Computed values

Compound	Space group	Case	Theory	Remark	Result	experimental value
MgCaLi₄Si₂	R3m	(112̄0) facet, thickness t = 9.0 Å	r²SCAN+D4	-	IP 3.46 eV	-
Si2CGe	R3m	neutral C vacancy, 28-atom cell, from the pure elements	DFT (LDA)	doubtful: it includes the strain energy of another functional's geometry	energy of formation -1.23 eV	-
ZnSiO3	C2/m	neutral Zn vacancy, 30-atom cell	vdW-DF2	doubtful	total spin moment per cell 1.911 μ_B	-
NbTaY₂O₇N	P1	two widely spaced dopants	DFT-r2SCAN	-	computed largest spacing between adjacent energy levels near the Fermi level 2.063 eV; computed energy gap between occupied and unoccupied states 0.851 eV	-
Sn₄S₇Se	Pm	-	PBE+D3(BJ)	doubtful	electron effective mass 0.37 m0	-
SnGe₂Si₅	P3m1	Ga substituting for Ge (Ga_Ge) (next to 1 Ge and 3 Si), 1 out of 8	DFT-PBEsol	-	density of states within about 0.4 eV of the Fermi energy 0.099 states/eV per atom	-
MnSeO₃ (manganese selenite)	Pnma	(100) facet, thickness t = 6.0 Å	DFT (LDA)	not the ground state	magnetic moment 1.00 μ_B/atom	-
Cd₅SeTe₄	Cm	-	HSE06@PBE	-	computed largest spacing between adjacent energy levels near the Fermi level 1.036 eV; computed energy gap between occupied and unoccupied states 1.036 eV	Cd5SeTe4 (alloy, F-43m): band gap 1.43 eV (photoluminescence)
Sc3AlIn2N6	Cm	-	DFT-PBEsol	-	density 5.841 g/cc; average nearest-neighbor distance 2.159 Å; lattice parameter a 13.84 Å; b 3.171 Å; unit-cell edge length c 6.328 Å; conventional unit-cell parameter β 103.2 °	-
B2NP	Cm	-	DFT-PBEsol	-	cell volume per atom 8.6 Å³ per atom	-
Pb₃NiP₄	I4̄2m	(100) facet, thickness t = 14.8 Å	DFT-r2SCAN	doubtful: it includes the strain energy of another functional's geometry	E_surf 0.32 J/m2	-
Ti₃Se₄	P6₃/m	P substituting for Se (P_Se) (4-fold site), 1 out of 16	DFT-r2SCAN	-	density of states within about 0.4 eV of the Fermi energy 0.598 states/eV per atom	-
V3B2	P4/mbm	Ta substituting for V (6-fold site), 1 in 18	DFT-PBEsol	-	substitutional energy 0.36 eV	-
ZnGeN₂ (zinc germanium nitride)	P3m1	neutral Zn-on-Ge antisite (Zn_Ge), 36-atom supercell, referenced to the pure elements	PET-OMat-S (machine-learned potential)	-	energy of formation 0.56 eV	-
Al₂GaN₃	-	(010)-oriented film, ≈14-Å-thick layer, film plane {110} in the underlying cubic frame, outermost Al exchanged for Y	DFT (LDA)	-	E_vac − E_CBM 2.05 eV	-
GaInLa₂O₆	R3̄	-	DFT-PBEsol	-	electron effective mass 0.52 m0	-
hausmannite (trimanganese tetraoxide)	-	-	DFT-HSE06	not the ground state	maximum spin magnetic moment on a single atom 4.062 μ_B	ordered moment 3.64 μB (hausmannite, for Mn, 4.7 K, octahedral B site)
Ti₄CN₃	R3̄m	-	DFT-PBEsol	-	density of states within about 0.4 eV of the Fermi energy 0.359 states/eV per atom	-
SnHgNb₆	Pm3̄	-	DFT-PBE	doubtful	density of states within about 0.4 eV of the Fermi energy 1.299 states/eV per atom	-
SnAsSe₃	-	isolated sheet	DFT-PBEsol	-	E_vac − E_CBM 4.51 eV	-
Sr2InPO6	Fm-3m	-	DFT-PBEsol	-	computed energy gap 1.40 eV	-
2H-molybdenum ditelluride	-	isolated sheet, thickness of 3 layers	vdW-DF-cx	-	IP 4.77 eV	MoTe2 (P63/mmc): ionisation energy 4.9 eV ((0001) face, photoemission)
GeP	C2/m	sheet, 1 layer	PBE+D3	-	computed energy gap 1.68 eV	bulk GeP (C2/m): band gap 0.9 eV
Mo₄Nb₃	C2/m	-	DFT (LDA)	-	density of states within about 0.2 eV of the Fermi energy 0.540 states/eV per atom	-